DFT results

tetragonal CrAgNaO4 [I-4, #82] was studied in PBEsol, where its electron effective mass m* equals 1.20 m₀.
Within PBEsol, SnSi4O9 [C2] is found to have a bulk modulus B0 of 125 GPa.
Within HSE06, Co3Pt2PdNi6 [Pmm2] is found to have an average DOS within approximately ±0.4 eV of the Fermi level of 0.314 states/eV per atom, a spin polarization near EF of -34.44 % and a maximum site-projected spin moment of 2.416 μ_B.
tetragonal In2BaO4 [I4/mmm, #139] (same cell size and shape as SrIn2O4) was studied in SCAN, where its theoretical direct gap Eg,dir equals 1.485 eV. As measured, unstrained In2BaO4 (monoclinic, P21/c) has a band gap of 2.8 eV (powder, diffuse reflectance).
Within HSE06, cubic CoPtZrHf [F-43m, #216] is found to have an average DOS within approximately ±0.2 eV of the Fermi level of 0.674 states/eV per atom, a spin polarization near EF of -5.11 %, a Voigt–Reuss–Hill shear modulus of 59.47 GPa, an aggregate Young's modulus Y (VRH) of 158.7 GPa, a c11 of 229.3 GPa and a c12 of 125.1 GPa.
Within PET-OMat-S (machine-learned potential), Mg2Si [Pnma] (+1.6% uniaxial strain along [001], other dimensions held) is found to have a ΔE vs. the undeformed cell of 1.824 meV/atom and a σ (uniaxial, tension positive) of 1.777 GPa.
trigonal ReTiS4 [P-3m1, #164] (at p = 2 GPa) was studied in HSE06, where its net magnetization equals 0.14 μB/atom.
Within r²SCAN, cubic TaYMgBaO6 [F-43m, #216] is found to have a hole effective mass (harmonic mean over directions) of 1.231 m₀.
rhombohedral In4SeS2 [R-3m, #166] was studied in LDA (remark: doubtful), where its average DOS within approximately ±0.2 eV of the Fermi level equals 0.394 states/eV per atom.
Within HSE06, trigonal Ga2InSb3As6 [P3m1, #156] (remark: doubtful: it includes the strain energy of another functional's geometry) is found to have a formation energy per atom of -0.06 eV per atom.
Within TM, hexagonal palladium silicide (+0.75% uniaxial strain parallel to [11-20]) is found to have an average DOS within approximately ±0.2 eV of the Fermi level of 0.211 states/eV per atom.
rhombohedral CuV3Hf2 [R-3m, #166] was studied in PBEsol, where its reflectivity at 589 nm equals 59.87 % and its refractive index n (λ = 193 nm) equals 1.114.
KB6 [Pm-3m] was studied in r²SCAN+D3(BJ), where its average DOS within approximately ±0.2 eV of the Fermi level equals 0.203 states/eV per atom.
Within r²SCAN, tetragonal SnIn2Au5 [I4/mmm, #139] is found to have an average volume per atom of 20.1 Å³/atom.
Hf3Mn2Ag [P4/mmm] (at 10 GPa) was studied in r²SCAN, where its theoretical bandgap equals 0.00 eV.
monoclinic Au5Pd4 [C2/m, #12] was studied in r²SCAN (remark: doubtful: two programs disagree under PBEsol), where its k at 589 nm equals 3.566 and its refractive index n (λ = 193 nm) equals 1.422.